{"compound": "WCd2MgO6", "space_group": "No. 146", "system": "sheared by +3% between the [0001] and [11-20] axes", "method": "DD-r2SCANH+SOC", "theoretical band gap [eV]": 4.59}
{"compound": "ZnMg3O4", "space_group": "No. 25", "method": "HSE06", "theoretical band gap [eV]": 3.58}
{"compound": "β-W", "method": "HSE06", "remark": "doubtful", "N(E) within ~0.2 eV of E_F [states/eV per atom]": 0.216}
{"compound": "Sn2Cd2SeTe3", "space_group": "No. 160", "method": "PBEsol", "average volume per atom [Å^3/atom]": 27.7}
{"compound": "Nb5TaSi4", "space_group": "No. 83", "method": "PBEsol", "B_0 [GPa]": 209}
{"compound": "GaB2N3", "space_group": "No. 156", "method": "PBEsol", "wavenumber of the lowest-lying optical phonon at the Brillouin zone centre (negative if imaginary) [1/cm]": 200.3}
{"compound": "Ag4SiGeSe2S4", "space_group": "No. 8", "method": "vdW-DF3-opt1", "remark": "doubtful: it includes the strain energy of another functional's geometry", "formation energy per atom [eV atom⁻¹]": -0.29}
{"compound": "KS8", "space_group": "No. 139", "method": "HSE06", "theoretical band gap [eV]": 0.00}
{"compound": "Li2Ge4Sb5As", "space_group": "Cm", "method": "PBEsol", "remark": "without LO-TO splitting", "ω_max(Γ) [1/cm]": 452}
{"compound": "PtO", "space_group": "No. 131", "method": "r2SCAN", "B_0 [GPa]": 213}
{"compound": "CaO", "system": "+1.6% equibiaxial strain in (111)", "method": "r2SCAN+D3(BJ)-ATM", "average volume per atom [Å^3/atom]": 13.9, "experiment": "unstrained CaO (Fm-3m): volume 13.95 Å³/atom (298 K, diffraction)"}
{"compound": "Mg5Se2Te3", "space_group": "I-4m2", "system": "on the lattice of Mg5S2Te3", "method": "PBEsol", "static ε_r": 7.5}
{"compound": "In4Sb2S3", "space_group": "P-3m1", "method": "HSE06+D3(BJ)", "N(E) within ~0.2 eV of E_F [states/eV per atom]": 0.287}
{"compound": "AuAlOSe", "space_group": "No. 67", "method": "rMS-RPBEl", "remark": "doubtful: it includes the strain energy of another functional's geometry", "formation energy per atom [eV atom⁻¹]": -0.85}
{"compound": "CdBe4S4Se", "space_group": "I-4m2", "method": "PBEsol", "remark": "doubtful", "average electron effective mass [m0]": 0.38}
{"compound": "Co2NiAl3", "space_group": "C2/m", "method": "BEEF-vdW", "N(E) within ~0.2 eV of E_F [states/eV per atom]": 0.485}